Crystal, Space group, Case, Functional, "ΔG_pbx (pH 7, 1.23 V) [eV atom⁻¹]", "Fraction of non-O, non-H atoms dissolved or released as gas at pH 7 and 1.23 V [%]", "V(O-containing solid products)/V(parent) at pH 7, E = 1.23 V"
LaMgSi2, Cmmm, pH: 7, "a Pourbaix diagram (r2SCAN, with tabulated energies of ions and oxides)", 8.03, 100, 0.0
Au2Ga3Al, P4/nmm, pH: 7, "a Pourbaix diagram (r2SCAN, with tabulated energies of ions and oxides)", 3.68, 0.00, 1.1
Hg2W9O27, Cmc2_1, pH: 7, "a Pourbaix diagram (r2SCAN, with tabulated energies of ions and oxides)", 0.11, 100, 0.0
Sc3S4, Cmmm, pH: 7, "a Pourbaix diagram (r2SCAN, with tabulated energies of ions and oxides)", 5.50, 57, 0.6